Calculated properties

PBE+D3(BJ) gives trigonal Al3B3N4As2 in #156 (remark: doubtful) an E_form of -0.07 eV atom⁻¹.
GFN1-xTB (tight binding) predicts that zinc-blende Si0.5Ge0.5 (ε_biax = -0.8% in the (110) plane) has an average volume per atom of 22.9 Å^3/atom.
DFT (PBEsol) predicts that Cr3Fe3Ni2C2 in P-4m2 (+0.8% uniaxial strain along [110]) (remark: doubtful) has a length of lattice vector a of 3.735 angstrom, a length of lattice vector c of 7.466 angstrom, a density ρ of 7.414 g/cm3, a mean nearest-neighbour (NN) spacing of 2.011 angstrom, a distance from nickel to the closest atom in its first coordination shell of 2.593 angstrom and a first-shell Ni bond distance (max.) of 2.688 angstrom.
PET-OMAD-S (machine-learned potential) predicts that B2 ruthenium monoaluminide in #221 (-4.5% [001] uniaxial strain) has a wavenumber of the lowest-lying optical phonon at the Brillouin zone centre (negative if imaginary) of 317.9 cm^-1.
rev-vdW-DF2 predicts that monoclinic Si3C5 in #8 has a mean radius of the first coordination shell around the silicon site of 1.915 angstrom.
optB88-vdW gives TaNb4CN4 in Amm2 a theoretical band gap Eg of 0.00 eV.
DFT-LDA predicts that Ga5P2As2Sb in I-4m2 has a density ρ of 5.123 g/cm3, a mean nearest-neighbour (NN) spacing of 2.408 angstrom, a length of lattice vector a of 3.972 angstrom, a length of lattice vector c of 28.03 angstrom and a mean distance between the gallium site and the 4 closest atoms of 2.432 angstrom.
rev-vdW-DF2 predicts that tetragonal Cu2CdPbO4 in #99 has a theoretical band gap Eg of 0.00 eV.
DFT (PBEsol) predicts that monoclinic HfWTi2O8 in #8 has an average volume per atom of 12.7 Å^3/atom.
vdW-DF predicts that monoclinic TiIr3O8 in #12 (at 2.5 GPa) has a theoretical band gap Eg of 0.00 eV.
DFT (PBEsol) gives CdNiO2 in P3m1 an average volume per atom of 13.3 Å^3/atom.
PET-OMat-S (machine-learned potential) gives scheelite hafnium germanate (-1.5% [100] uniaxial strain) an average volume per atom of 10.5 Å^3/atom. In the lab, unstrained HfGeO4 (I41/a) shows a volume of 10.34 Å³/atom (diffraction).